PBE gives GaAuSe2 (P3m1) (at 3 GPa) an a of 4.190 Å, a crystal density of 6.986 g/cm3, a mean distance to the closest neighbouring atom of 2.474 Å, a minimum first-shell distance around Au of 2.489 Å, a longest Au bond length in the first coordination shell of 2.489 Å and a volume strain ε_V of -5.920 %.

PBEsol predicts that CsAg2In2As3 (P-4m2) has an a of 4.414 Å, a unit-cell edge length c of 10.73 Å, a crystal density of 6.380 g/cm3, a mean distance to the closest neighbouring atom of 2.787 Å, a minimum first-shell distance around In of 2.736 Å and a longest In bond length in the first coordination shell of 3.134 Å.

PBEsol predicts that V2BiLiO7 (C2) has an a of 7.115 Å, a lattice parameter b of 8.764 Å, a unit-cell edge length c of 4.914 Å, a crystal density of 4.717 g/cm3, a mean distance to the closest neighbouring atom of 1.784 Å and a lattice parameter β (conventional cell) of 99.09 deg.

PBEsol predicts that CuAgO (Cmme) has an a of 5.931 Å, a crystal density of 7.088 g/cm3, a mean distance to the closest neighbouring atom of 1.907 Å, a minimum first-shell distance around Cu of 1.810 Å and a longest Cu bond length in the first coordination shell of 1.810 Å.

r2SCAN predicts that vacancy-ordered double perovskite cesium platinum iodide has an a of 11.57 Å, a crystal density of 5.245 g/cm3 and a mean distance to the closest neighbouring atom of 3.010 Å. Experiment gives it a = 11.361 Å (diffraction).

PBEsol gives GaInSc2O6 (Cm) an a of 11.37 Å, a lattice parameter b of 3.146 Å, a unit-cell edge length c of 6.826 Å, a crystal density of 5.225 g/cm3, a mean distance to the closest neighbouring atom of 1.994 Å and a lattice parameter β (conventional cell) of 105.3 deg.

PBE gives Tl5Mn4Ho2 (P21/m) an a of 10.54 Å, a lattice parameter b of 4.574 Å, a unit-cell edge length c of 10.56 Å and a lattice parameter β (conventional cell) of 103.8 deg.

PBEsol predicts that Ti3ZrSi4 (Pm) (under uniaxial strain of -1.2% in the [100] direction) has an a of 4.995 Å, a lattice parameter b of 3.667 Å, a unit-cell edge length c of 6.618 Å, a crystal density of 4.756 g/cm3, a mean distance to the closest neighbouring atom of 2.492 Å and a minimum first-shell distance around Ti of 2.545 Å.

PBE+D3(BJ) gives Sn2S2TeSe (P3m1) an a of 3.797 Å, a unit-cell edge length c of 24.25 Å, a crystal density of 5.574 g/cm3 and a mean distance to the closest neighbouring atom of 2.693 Å.

PBE predicts that Cu3BiS3 (P212121) (-2.4% biaxial strain in the (100) plane) has an a of 7.050 Å, a lattice parameter b of 7.535 Å, a unit-cell edge length c of 10.16 Å, a crystal density of 6.104 g/cm3, a mean distance to the closest neighbouring atom of 2.301 Å and a minimum first-shell distance around S of 2.228 Å. Experimentally, Cu3BiS3 (P212121) has a = 6.716, b = 7.723, c = 10.395 Å (diffraction, on the paper's own axes). Experimentally, unstrained Cu3BiS3 (wittichenite, P212121) has a density of 6.19 g/cm³ (synthetic).

PBE+U gives Ni3CuO2F6 (P21/c) an a of 5.603 Å, a lattice parameter b of 4.677 Å, a unit-cell edge length c of 10.49 Å and a lattice parameter β (conventional cell) of 96.50 deg.

PBEsol gives Hg2CaSb2 (I4/mmm) (at 2 GPa) (remark: doubtful) an a of 4.207 Å, a unit-cell edge length c of 14.82 Å, a crystal density of 8.673 g/cm3, a mean distance to the closest neighbouring atom of 3.015 Å, a minimum first-shell distance around Ca of 3.311 Å and a longest Ca bond length in the first coordination shell of 3.311 Å.